{"formula": "MnP-type RuP", "xc": "r2SCAN", "a-axis length [angstrom]": 5.525, "b-axis lattice constant [angstrom]": 3.173, "cell length c [angstrom]": 6.148, "density ρ [g/cm3]": 8.137, "average nearest-neighbor distance [angstrom]": 2.326, "minimum first-shell coordination distance d_min of P [angstrom]": 2.326, "measured": "a = 5.524, c = 6.128 Å (orthorhombic Pnma, 300 K, powder XRD, on the paper's own axes), density 8.194 g/cm³ (x-ray)"}
{"formula": "Y2SiCrO8", "sg": "I-4, tetragonal", "case": "external pressure of 6 GPa", "xc": "revPBE0", "optical absorption threshold at 10 per micron [eV]": 2.974, "reflectance at 589 nm [%]": 15.65, "refractive index at a wavelength of 589 nm": 2.309, "k at 589 nm": 0.000, "refractive index at a wavelength of 193 nm": 1.729, "k at 193 nm": 0.644}
{"formula": "Al8P7As", "sg": "Fmm2, orthorhombic", "xc": "PBEsol", "V/N [Å^3/atom]": 20.8}
{"formula": "Co2B", "sg": "I4/mcm, tetragonal", "case": "(001) plane strained biaxially by +1.2%", "xc": "PET-OMat-S (machine-learned potential)", "V/N [Å^3/atom]": 8.8, "measured": "unstrained Co2B (I4/mcm): volume 8.85 Å³/atom (diffraction)"}
{"formula": "SiBi4Te7", "sg": "P-3m1, trigonal", "case": "external pressure of 2 GPa", "xc": "r²SCAN+rVV10", "computed lowest direct band-gap energy E_dir [eV]": 0.537}
{"formula": "As4Te3", "sg": "R-3m", "xc": "LDA", "electronic density of states near the Fermi level (within about 0.2 eV) [states/eV per atom]": 0.073}
{"formula": "BaLaTi2N5", "sg": "P4/mmm", "case": "+1.5% uniaxial strain along [001]", "xc": "r2SCAN", "V/N [Å^3/atom]": 14.4}
{"formula": "KTaO3", "sg": "Cmmm, orthorhombic", "xc": "PBEsol", "transverse elastic wave velocity in the polycrystal [km/s]": 3.093, "elastic Debye temperature θD [K]": 433.8, "measured": "KTaO3 (cubic perovskite, Pm-3m): Debye temperature 594 K (from elastic constants)"}